Simulation summary

Task: estimate the GGA-PBEsol result for tetragonal TlSe (I4/mcm).
Answer: V/N 27.6 Å³/atom
Measurements on it find a volume of 28.02 Å³/atom (diffraction).

Task: estimate the SevenNet-0+D3(BJ) (machine-learned potential) result for rhombohedral Sc4Ti3O12 (R-3).
Answer: V/N 10.7 Å³/atom

Q: What does GGA-PBE give for In (Fm-3m)?
A: The V/N is 27.1 Å³/atom.
As measured, In (I4/mmm) has a volume of 26.14 Å³/atom (diffraction).

Task: estimate the GGA-PBEsol result for rhombohedral TaV2Co6Ni3 (R-3m).
Answer: V/N 11.0 Å³/atom

Q: What does LDA give for orthorhombic BaSrZn2O2S2 (Amm2)?
A: The V/N is 17.6 Å³/atom.

Q: What does GGA-PBEsol give for monoclinic La2FeO2S2 (C2/m)?
A: The V/N is 17.8 Å³/atom.

Task: estimate the PET-OMat-S (machine-learned potential) result for tetragonal LaAc (P4/mmm).
Answer: V/N 40.9 Å³/atom

Q: What does CHGNet 0.3.0 (machine-learned potential) give for ScGaO3 (Pnma)?
A: The V/N is 10.4 Å³/atom.

Q: What does MACE-MPA-0 (machine-learned potential) give for rhombohedral Li4Cl3I (R-3m)?
A: The V/N is 19.7 Å³/atom.

Task: estimate the MACE-MPA-0 (machine-learned potential) result for monoclinic Al2InGa3As6 (Cm).
Answer: V/N 24.5 Å³/atom

Q: What does GGA-PBEsol give for D022 TiAl3 (I4/mmm)?
A: The V/N is 15.6 Å³/atom.

Task: estimate the PBEsol+D3 result for trigonal MgGeN2 (P3m1).
Answer: V/N 12.1 Å³/atom

Task: estimate the GGA-PBE result for orthorhombic CoNiB2 (Amm2).
Answer: V/N 7.9 Å³/atom

Q: What does rigid-ion Morse (force field) give for orthorhombic Zn2SnO4 (Pbam)?
A: The V/N is 11.4 Å³/atom.

Q: What does GGA-PBEsol give for triclinic HfZr7O16 (P1)?
A: The V/N is 11.6 Å³/atom.

Q: What does GGA-PBE give for CsAuBr3 perovskite (I4/mmm)?
A: The V/N is 37.2 Å³/atom.

Q: What does r2SCAN+D3(BJ) give for Hg3Bi2S2Cl8 (C2/m)?
A: The V/N is 26.7 Å³/atom.
Measurements on it find a volume of 26.40 Å³/atom (293 K, diffraction).

Task: estimate the MACE-MPA-0 (machine-learned potential) result for tetragonal CuO (P42/mmc).
Answer: V/N 11.2 Å³/atom
Experimentally, CuO (C2/c) has a volume of 9.85 Å³/atom (diffraction).

Task: estimate the GGA-PBE result for C54-TiSi2.
Answer: V/N 14.2 Å³/atom
In experiments on TiSi2 (Fddd), the volume is 14.14 Å³/atom (diffraction).

Q: What does GGA-PBE give for C15 HfNi2?
A: The V/N is 13.9 Å³/atom.
Experimentally, it has a volume of 13.72 Å³/atom (diffraction).

Task: estimate the vdW-DF-C09 result for fcc Rh.
Answer: V/N 13.6 Å³/atom
Measurements on it find a volume of 13.75 Å³/atom (diffraction).

Task: estimate the PET-MAD-S 1.6 (machine-learned potential) result for trigonal Cs3Bi2AsF18 (P-3).
Answer: V/N 18.4 Å³/atom

Q: What does PET-OMat-S (machine-learned potential) give for hexagonal NiCo2SiGe (P-6m2)?
A: The V/N is 12.4 Å³/atom.

Task: estimate the GGA-PBEsol result for Sn4SSeTe2 (P-1).
Answer: V/N 27.8 Å³/atom

Q: What does GGA-PBE give for Ge2BiSbTe5 (Cm)?
A: The V/N is 33.1 Å³/atom.

Q: What does SevenNet-0 (machine-learned potential) give for M-type LuTaO4?
A: The V/N is 12.0 Å³/atom.
Experiment gives LuTaO4 (P2/c) a volume of 11.92 Å³/atom (diffraction).

Task: estimate the SevenNet-0 (machine-learned potential) result for rhombohedral CdHgZn3S5 (R3m).
Answer: V/N 22.7 Å³/atom

Q: What does GGA-PBEsol give for ScZn3 (P63/mmc)?
A: The V/N is 15.6 Å³/atom.

Q: What does PET-OMat-S (machine-learned potential) give for orthorhombic Ge7Si3 (Imm2)?
A: The V/N is 22.7 Å³/atom.

Q: What does GGA-PBE give for cubic antiperovskite Ba3NSb (Pm-3m)?
A: The V/N is 33.7 Å³/atom.

Q: What does PBE+D3(BJ) give for Hg2PBr (R3m)?
A: The V/N is 29.8 Å³/atom.

Task: estimate the PET-OMat-S (machine-learned potential) result for Mn9InGa2 (P-62m).
Answer: V/N 12.7 Å³/atom